Computed values

DFT (r2SCAN) run on orthorhombic W2TiVO8 (Pmmm, orthorhombic), [010]–[001] shear strain: +5.4% finished: DOS within ~0.4 eV of EF = 0.623 states/eV per atom, E_strained − E_unstrained = 9.453 meV per atom
r²SCAN+rVV10 run on t-Te (remark: doubtful: the gap is so narrow that the bands may be inverted) finished: hole effective mass mh* harmonically averaged over directions = 0.118 m_e [expt.: hole mass 0.19 m_e]
DFT (r2SCAN) run on SnSi2GeO8 (P1) (remark: without LO-TO splitting) finished: top zone-centre optical mode = 1152 cm^-1
HSEsol run on cubic Fe3O4 (F-43m, cubic) finished: net spin moment = 1.3 Bohr magnetons per atom [expt.: Fe3O4 (spinel, Fd-3m): saturation moment per atom 0.6 μB]
PET-OMat-S (machine-learned potential) run on hexagonal CdS (P6_3mc, hexagonal) finished: mean atomic volume = 26 Å^3/atom [expt.: CdS (F-43m): volume 24.81 Å³/atom (diffraction)]
PBEsol+U run on CuF2, nanosheet finished: net spin moment = 0.3 Bohr magnetons per atom
DFT (PBE) run on cubic TiGeO4 (F-43m, cubic) (remark: doubtful) finished: hole effective mass mh* harmonically averaged over directions = 2.290 m_e
DFT (PBEsol) run on 8H-SiC (P63mc), started as P63mc (form 1) finished: mean atomic volume = 10 Å^3/atom [expt.: volume 10.34 Å³/atom (8-layer polytype, diffraction)]
PET-OMat-S (machine-learned potential) run on monoclinic AgNi2Al3 (P2/m, monoclinic) finished: enthalpy of formation = -0.3 eV/atom
PET-OMat-S (machine-learned potential) run on AgIn2Bi (P4/mmm) finished: enthalpy of formation = 0.1 eV/atom
DFT (PBE) run on cubic Mn3AlC (Pm-3m, cubic), external pressure of 10 GPa finished: DOS within ~0.2 eV of EF = 0.707 states/eV per atom, spin polarization near EF = -40.01 %, largest atomic spin magnetic moment = 1.125 μB [expt.: Mn3AlC (perovskite type, Pm-3m) at ambient pressure: ordered moment 1.25 μB (for Mn)]
rev-vdW-DF2 run on GeAs2S2Te2 (R3m) finished: enthalpy of formation = 0.0 eV/atom
SevenNet-0+D3(BJ) (machine-learned potential) run on orthorhombic Ti2N2IBr (Pmm2, orthorhombic) finished: mean atomic volume = 19 Å^3/atom
PBE+D3(BJ) run on monoclinic ordered Hf0.5Ti0.5Cl4 (P2, monoclinic) finished: shortest Cl nearest-neighbour distance = 2.182 Å, distance from chlorine to the furthest atom in its first coordination sphere = 2.645 Å
MACE-MPA-0+D3(BJ) (machine-learned potential) run on rhombohedral Cd2SnGeO6 (R3, rhombohedral) finished: enthalpy of formation = -1.6 eV/atom
DFT (PBEsol) run on trigonal ordered CdS0.5Se0.5 (P3m1, trigonal), uniaxial strain ∥ [0001]: +0.5% finished: E_strained − E_unstrained = 0.108 meV per atom, uniaxial stress (tension positive) = 0.326 GPa
PBE+SOC run on MoSSe, nanosheet, biaxial in-plane strain ε = +2% (remark: doubtful) finished: valence band maximum below the vacuum level = 5.2 eV
DFT (PBEsol) run on WZ GaAs, (10-10) in-plane biaxial strain of +2% finished: E_strained − E_unstrained = 8.215 meV per atom, average of the two in-plane principal stresses (tension taken as positive) = 2.820 GPa
DFT (PBE) run on rhombohedral Cu3SbSe4 (R3m, rhombohedral), external pressure of 3 GPa finished: lattice parameter a = 3.910 Å, cell parameter along the c axis = 40.56 Å, crystal density = 5.829 g/cm3, mean nearest-neighbour (NN) spacing = 2.400 Å, shortest Se nearest-neighbour distance = 2.324 Å, distance from selenium to the furthest atom in its first coordination sphere = 2.403 Å [expt.: Cu3SbSe4 (I-42m) at ambient pressure: density 6 g/cm³ (298 K, pycnometric)]
optB88-vdW run on monoclinic Mn2Ge2Se2TeS (Pm, monoclinic) (remark: not the ground state) finished: net spin moment = 1.2 Bohr magnetons per atom
PBE+U run on cubic CaMn3Ir4O12 (Im-3, cubic) finished: largest atomic spin magnetic moment = 4.220 μB
PET-OMAD-S (machine-learned potential) run on monoclinic Ga2Al4As3Sb3 (Cm, monoclinic), (100) in-plane biaxial strain of -1.5% finished: E_strained − E_unstrained = 3.090 meV per atom, average of the two in-plane principal stresses (tension taken as positive) = -1.303 GPa
DFT (r2SCAN) run on tetragonal Sr2TiBiO6 (P4/mmm, tetragonal) finished: DOS within ~0.2 eV of EF = 0.085 states/eV per atom
DFT (r2SCAN) run on Ba2YPaO6 (Fm-3m) (remark: doubtful) finished: hole effective mass mh* harmonically averaged over directions = 1.021 m_e
PBE+D3(BJ) run on trigonal HfSSe (P3m1, trigonal), (0001) in-plane biaxial strain of -1.5% finished: lowest Γ-point phonon frequency excluding acoustic modes (imaginary reported as negative) = 110.4 cm^-1
PET-OMAD-S (machine-learned potential) run on t-ZrO2, +1.5% strain along [110], no Poisson relaxation finished: E_strained − E_unstrained = 3.416 meV per atom, uniaxial stress (tension positive) = 6.498 GPa
DFT (PBE) run on monoclinic LiPd2FeO4 (C2/m, monoclinic), under biaxial strain of +3% in the (010) plane, other dimensions fixed finished: DOS within ~0.2 eV of EF = 0.485 states/eV per atom, spin polarization near EF = -22.61 %, largest atomic spin magnetic moment = 1.992 μB, E_strained − E_unstrained = 20.72 meV per atom, average of the two in-plane principal stresses (tension taken as positive) = 9.973 GPa
DFT (PBE) run on cubic PbGe (F-43m, cubic) finished: DOS within ~0.2 eV of EF = 0.187 states/eV per atom, mean Fermi velocity ⟨vF⟩ = 7.899 10⁵ m/s
PET-OMat-S (machine-learned potential) run on rhombohedral ordered Hg0.2Zn0.8S (R3m, rhombohedral) finished: isotropic shear modulus μ (Hill approximation) = 29.02 GPa, E_VRH = 75.67 GPa, Poisson's ratio (Hill) = 0.304, polycrystalline longitudinal sound velocity = 4.619 km s⁻¹, polycrystalline shear wave velocity = 2.453 km s⁻¹, θD from the mean sound velocity = 293.8 K
DFT (r2SCAN) run on monoclinic ordered Ge0.625Si0.375 (Cm, monoclinic), (001) in-plane biaxial strain of +1% finished: E_strained − E_unstrained = 2.297 meV per atom, average of the two in-plane principal stresses (tension taken as positive) = 1.794 GPa
PW91 run on orthorhombic NbWO4 (Cmmm, orthorhombic) (remark: doubtful: the average over energy may be far from the value at the Fermi level itself, and can even change the other way) finished: DOS within ~0.2 eV of EF = 0.506 states/eV per atom
LAK run on c-Si finished: mean atomic volume = 20 Å^3/atom [expt.: volume 20.02 Å³/atom (diffraction)]